Formula & Space group & Case & Theory & Remark & Calculated band gap E_g [eV] & measured \\
\hline
O & #136 & pressurized to 1.5 GPa & HSE06+D3 & - & 3.53 & - \\
MgPb3SnS5 & R3m & -3.6% uniaxial strain along [0001], other dimensions held & PBE0-1/3 & - & 1.40 & - \\
TaNbWMo & #99 & - & DFT (LDA) & - & 0.00 & - \\
Cu3In2 & #164 & at the lattice parameters of Ag3In2 & HSE12 & - & 0.00 & - \\
TaNb5N10 & #8 & - & DFT-HSE06 & - & 1.81 & - \\
Sc2CF2 & #166 & +0.75% (0001) biaxial strain & optB88-vdW & - & 1.08 & - \\
Mg2CuI6 & #12 & - & DFT-HSE06 & - & 0.00 & - \\
SrPdSn3 & #42 & - & optB88-vdW & - & 0.00 & - \\
Ti4Ni4In2BiSb & #82 & - & HISS & - & 0.50 & - \\
half-Heusler TaIrSn & - & - & DFT-HSE06 & - & 1.63 & optical gap 2.4 eV (diffuse reflectance) \\
AgBGeO4 & #82 & - & r²SCAN+rVV10 & - & 2.15 & - \\
WPtNi & #129 & - & DFT-HSE06 & - & 0.00 & - \\
BeMgCd2TeSe3 & #8 & - & DFT-r2SCAN & - & 1.73 & - \\
Nb6Cu3Ag & #38 & - & DFT-HSE06 & - & 0.00 & - \\
ScPtPdIn & #216 & -3.6% (111) biaxial strain & DFT-PBEsol & - & 0.00 & - \\
CsCoS2 & #71 & -3.6% strain along [001], no Poisson relaxation & DFT-HSE06 & doubtful & 1.01 & - \\